Calculated properties

## HgCd3Se3Te (P3m1)
AM05 results
remark: doubtful: it includes the strain energy of another functional's geometry
E_form: -0.46 eV atom⁻¹

## M'-type YTaO4
HSE06 results
E_form: -3.41 eV atom⁻¹
observed: formation enthalpy = -2067 kJ/mol (M' monoclinic, powder, 298 K, oxide melt solution calorimetry with literature oxide enthalpies)

## CdPdNiIn (F-43m)
r2SCAN results
E_form: -0.26 eV atom⁻¹

## Zr2VN3 (Immm)
revTPSS results
remark: doubtful: it includes the strain energy of another functional's geometry
E_form: -1.53 eV atom⁻¹

## Pb3SnTe4 (R-3m)
PBEsol results
E_form: -0.35 eV atom⁻¹

## Sc3GaN (P63/mmc)
SOGGA results
E_form: -1.13 eV atom⁻¹

## ZnWO4 (I41/a)
rVV10 results
E_form: -2.01 eV atom⁻¹
observed: ZnWO4 (P2/c): formation enthalpy = -1231 kJ/mol (298 K, Kubaschewski's thermochemical tables)

## Y4AlGa3O12 (P-1)
r2SCAN results
E_form: -3.16 eV atom⁻¹

## NaClF2 (P63/mmc)
PBEsol results
E_form: -1.65 eV atom⁻¹

## Ca2AgAl7 (P-4m2)
PBEsol results
E_form: -0.23 eV atom⁻¹

## YTi2Al9 (P-3m1)
r2SCAN results
E_form: -0.40 eV atom⁻¹

## In2GaAlP3As (Cm)
OFR2 results
E_form: -0.40 eV atom⁻¹

## Hg2Ag3 (C2/m)
r2SCAN+D3(BJ)+SOC results
remark: doubtful: it includes the strain energy of another functional's geometry
E_form: 0.00 eV atom⁻¹

## TiNi5 (Cmmm)
PET-OMat-S (machine-learned potential) results
E_form: -0.30 eV atom⁻¹

## HfTiMn4 (F-43m)
r2SCAN results
remark: doubtful
E_form: -0.07 eV atom⁻¹

## Hf3P4 (I-43d)
PET-OMat-S (machine-learned potential) results
E_form: -1.00 eV atom⁻¹

## Ta3Nb3Ir2 (Pmm2)
HSE06 results
remark: doubtful: it includes the strain energy of another functional's geometry
E_form: -0.58 eV atom⁻¹

## Mg3Y6Al2In (Immm)
AM05 results
remark: doubtful: it includes the strain energy of another functional's geometry
E_form: -0.32 eV atom⁻¹

## Nb2PtAu (Cmmm)
r2SCAN results
E_form: -0.41 eV atom⁻¹

## Zr2S3Te (P3m1)
rVV10 results
E_form: -1.48 eV atom⁻¹

## Mg3ZnO4 (P4/mmm)
MS2 results
remark: doubtful: it includes the strain energy of another functional's geometry
E_form: -2.40 eV atom⁻¹

## Sn9Si (I-4)
PBEsol results
E_form: 0.03 eV atom⁻¹

## CsC4N3 (P-1)
AM05 results
E_form: 0.18 eV atom⁻¹

## BaSrAl4 (F-43m)
MACE-MPA-0 (machine-learned potential) results
E_form: -0.22 eV atom⁻¹